DFT results

Compound & Space group & Functional & Volume [Å³/atom] & measured \\
\hline
tetragonal LiLuF4 & I41/a & r2SCAN & 11.4 & - \\
Al2W3O12 & Pbcn & PBE & 16.1 & - \\
K3Mo10O30 & C2/m & PBE & 15.1 & volume = 14.08 Å³/atom (diffraction) \\
monoclinic TaNi3 & - & PBE0 & 11.9 & TaNi3 (Pmmn): volume = 12.22 Å³/atom (diffraction) \\
cubic CeRh3 & Pm-3m & PBEsol & 16.0 & volume = 16.28 Å³/atom (diffraction) \\
Heusler Rh2MnGe & Fm-3m & HSEsol & 13.4 & - \\
orthorhombic Rh2S3 & Pbcn & PBEsol & 15.3 & volume = 15.54 Å³/atom (diffraction) \\
monoclinic FePS3 & C2/m & BEEF-vdW & 21.1 & volume = 19.73 Å³/atom (diffraction) \\